Benchmark for C6H5N5 (Cc)

Volume: calculated: r²SCAN+rVV10 9.35 Å³/atom | experiment: 9.66 Å³/atom (298 K, diffraction)